{"formula": "L12 scandium trialuminide", "sg": "Pm-3m, no. 221", "xc": "rev-vdW-DF2", "elastic constant C33 [GPa]": 183, "elastic constant C44 [GPa]": 69.9, "elastic constant C66 [GPa]": 69.9}
{"formula": "Bi12GeO20", "sg": "I23, no. 197", "xc": "RPBE", "isotropic shear modulus [GPa]": 16.4, "isotropic Young's modulus [GPa]": 42.9, "isotropic Poisson's ratio": 0.310, "elastic constant C11 [GPa]": 78.4, "elastic constant C12 [GPa]": 17.1, "elastic constant C13 [GPa]": 17.1, "observed": "shear modulus 32 GPa, Young's modulus 82 GPa, Poisson's ratio 0.28, C11 128 GPa (point group 23, single crystal), C12 30.5 GPa (single crystal, constant electric field)"}
{"formula": "zinc diarsenide", "sg": "P2_1/c, no. 14", "case": "structure relaxed at the r²SCAN level", "xc": "HLE17", "computed band gap [eV]": 0.66, "observed": "band gap 0.9 eV (298 K)"}
{"formula": "B1 sodium iodide", "xc": "DFT (LDA)", "remark": "without LO-TO splitting", "top optical phonon [cm-1]": 131, "observed": "NaI (Fm-3m): highest zone-centre phonon 115 cm⁻¹ (film, far-infrared transmission)"}
{"formula": "Ta2Mn3O8", "sg": "I4_1/a, no. 88", "xc": "DFT-PBEsol", "volume [Å³/atom]": 11.7, "observed": "volume 11.81 Å³/atom (100 K, diffraction)"}
{"formula": "In5RhCe", "sg": "P4/mmm, no. 123", "xc": "r²SCAN+D4", "spin moment of Ce [μB]": 0.94, "observed": "ordered moment 0.54 μB (for Ce, at 1.5 K, by neutron diffraction, on a single crystal)"}
{"formula": "rhombohedral potassium iodate", "xc": "revPBE+D3", "electronic permittivity": 3.71}
{"formula": "lutetium", "sg": "P6_3/mmc, no. 194", "xc": "revPBE", "elastic constant C33 [GPa]": 87.7, "elastic constant C44 [GPa]": 28.0, "elastic constant C66 [GPa]": 29.2, "observed": "C33 82.47 GPa (hcp, single crystal, 147.4 K), C44 27.34 GPa (hcp, single crystal, 198 K), C66 29.12 GPa (hcp, single crystal, 77.2 K)"}
{"formula": "gadolinium oxide", "sg": "Ia-3, no. 206", "xc": "rev-vdW-DF2", "spin moment of Gd [μB]": 6.79}
{"formula": "KIn(TeO3)2", "sg": "Pnma", "xc": "RPBE", "energy of formation [eV/atom]": -1.20}
{"formula": "type-I clathrate Cu3Ba4Ge20", "xc": "vdW-DF2", "lattice constant a [Å]": 11.206, "observed": "a = 10.676 Å (diffraction)"}
{"formula": "rock-salt VO", "sg": "Fm-3m", "xc": "optB86b-vdW", "energy of formation [eV/atom]": -1.84, "observed": "formation enthalpy -432 kJ/mol (298 K)"}
{"formula": "YbAgGe", "sg": "P-62m", "xc": "rev-vdW-DF2", "volume [Å³/atom]": 20.5, "observed": "volume 19.81 Å³/atom (diffraction)"}
{"formula": "Cu3KS2", "sg": "C2/m, no. 12", "xc": "revTPSS", "energy of formation [eV/atom]": -0.43}
{"formula": "beta-Pt3Nb", "xc": "DFT (LDA)", "energy of formation [eV/atom]": -0.70}
{"formula": "cubic Laves phase V2Hf", "xc": "HSEsol", "remark": "in its own antiferromagnetic order", "net moment [μB/atom]": 0.00}